First-principles data

| formula | symmetry | case | functional | remark | result | experimental value |
|---|---|---|---|---|---|---|
| SnPb2MgS4 | P2/m | +1.2% uniaxial deformation along [100] | HISS | - | computed Eg (direct) 0.305 eV | - |
| Hg5S3Te2 | I-4m2 | - | Stillinger-Weber (force field) | - | K0 54 GPa | - |
| Ga3InP3As | R3m | -0.5% biaxial strain parallel to (0001) | HSE06 hybrid DFT | - | computed Eg (direct) 1.174 eV; E(ε) − E(0) 0.605 meV atom⁻¹; average in-plane normal stress (+ tensile, − compressive) -0.876 GPa | - |
| chalcopyrite-type CuPN2 | - | - | DFT (PBEsol) | without LO-TO splitting | highest Γ-point phonon frequency 976 1/cm | - |
| RbBeCl3 | Cmc21 | - | DFT-LDA | - | electron effective mass m* 0.43 mₑ | - |
| Tl3TaSe4 (thallium tantalum selenide) | I-43m | - | DFT (PBEsol) | - | frequency of the lowest Γ-point optical mode (negative values denote imaginary frequencies) 25.56 1/cm | - |
| BiCr2AgF8 | I422 | - | r2SCAN meta-GGA | without LO-TO splitting | highest Γ-point phonon frequency 486 1/cm | - |
| LiYF4 (lithium yttrium tetrafluoride) | P4/mmm | - | GW (G0W0 from r2SCAN) | - | computed Eg (direct) 11.20 eV | LiYF4 (I41/a): optical gap 10.5 eV (host band transition energy) |
| Hf4GaP | I422 | - | r2SCAN meta-GGA | - | electronic density of states near the Fermi level (within about 0.2 eV) 0.353 states/eV per atom; directionally averaged bare plasma frequency 3.293 eV; intraband plasma frequency ωp (E ∥ ab) 2.752 eV; c-axis Drude plasma frequency 4.170 eV; ⟨ρλ⟩ (orientational average) 20.54 10⁻¹⁶ Ω m²; basal-plane ρλ 28.53 10⁻¹⁶ Ω m² | - |
| beta-dimagnesium silicide | - | 6 GPa | revTPSS | - | mean atomic volume 19.4 Å³/atom | Mg2Si (Fm-3m) at ambient pressure: volume 21.34 Å³/atom (diffraction) |
| InAl2P3 | I-4m2 | +2% uniaxial strain along [001] | PET-OMat-S (machine-learned potential) | - | directionally averaged lattice thermal conductivity κL at room temperature 29.35 W m-1 K-1; in-plane (⊥ c) lattice thermal conductivity at room temperature 34.48 W m-1 K-1; mean κ_lat of the monoisotopic crystal at room temperature 29.42 W m-1 K-1 | - |
| Sc6As2PSe3 | C2/m | - | BEEF-vdW | - | formation energy per atom -1.51 eV/atom | - |
| VNa3S2Se2 | Cmm2 | - | r2SCAN meta-GGA | without LO-TO splitting | highest Γ-point phonon frequency 486 1/cm | - |
| 2H-tungsten(IV) selenide | - | [11-20]–[1-100] shear strain: +3.6% | HSE06+D3 | - | avg. NN distance rNN 2.501 Å; minimum first-shell distance around Se 2.501 Å; longest Se–X distance (X = first-shell neighbor) 2.528 Å | - |
| SrBePH | P3m1 | - | DFT (PBEsol) | - | Debye temperature from elastic constants 531.4 K | - |
| Co2ZrLa | P4/mmm | - | MACE-MPA-0 (machine-learned potential) | - | formation energy per atom -0.12 eV/atom | - |
| In2ZnSeS3 | Cm | - | r2SCAN meta-GGA | - | electron effective mass m* 0.19 mₑ | - |
| Ga2ZnGeN4 | I-42m | - | DD-r2SCANH+SOC | - | computed Eg (direct) 3.433 eV | Ga2ZnGeN4 (alloy, P63mc): band gap 3.02 eV |
| V2SbS | R3m | - | DFT-LDA | - | computed Eg 0.00 eV | - |
| Ga2Cu4Pt5Ni | C2/m | 4 GPa | r2SCAN meta-GGA | - | electronic density of states near the Fermi level (within about 0.4 eV) 0.399 states/eV per atom | - |
| PdTi5 | Cmmm | +3% strain along [100], no Poisson relaxation | MACE-MPA-0 (machine-learned potential) | - | E(ε) − E(0) 6.690 meV atom⁻¹; uniaxial stress (+ tensile, − compressive) 4.249 GPa | - |
| Ga2In2PSb3 | Cm | 3 GPa | HSE06 hybrid DFT | - | computed Eg 0.92 eV | - |
| SnInZnMg | P3m1 | - | DFT (PBEsol) | - | C13 32.13 GPa; C33 65.60 GPa; C44 12.92 GPa; directionally averaged bare plasma frequency 6.622 eV; intraband plasma frequency ωp (E ∥ ab) 6.184 eV; c-axis Drude plasma frequency 7.421 eV | - |
| VTa2N3 | P-62c | - | r2SCAN meta-GGA | without LO-TO splitting | highest Γ-point phonon frequency 755 1/cm | - |
| AgAuGa2Se4 | P2/m | - | PBEsol+D3 | - | speed of sound (longitudinal, polycrystalline) 2.054 km s⁻¹; polycrystalline transverse sound velocity 1.040 km s⁻¹; Debye temperature from elastic constants 115.4 K | - |
| Fe3Cd2Si | R-3m | +1.6% biaxial strain parallel to (0001) | DFT-LDA | - | computed Eg 0.00 eV | - |
| orthorhombic CsPbBr3 | Pnma | - | PET-OMat-S (machine-learned potential) | - | mean atomic volume 40.5 Å³/atom | volume 39.83 Å³/atom (diffraction) |
| InAgI4 | I-4 | 3 GPa | PET-OMAD-S (machine-learned potential) | - | mean atomic volume 33.2 Å³/atom | - |
| Sr4PBiO | I4mm | - | HLE17 | - | electron effective mass m* 0.33 mₑ | - |
| Ga2Al2PAs2Sb | P1 | - | r2SCAN meta-GGA | - | computed Eg 1.30 eV | - |
| AuAgBa2P2 | P-6m2 | cell parameters taken from Ba2AgAuAs2 | HSE06 hybrid DFT | - | computed Eg 0.00 eV | - |
| MgInNO | Pmc21 | - | HSE06 hybrid DFT | - | formation energy per atom -1.13 eV/atom | - |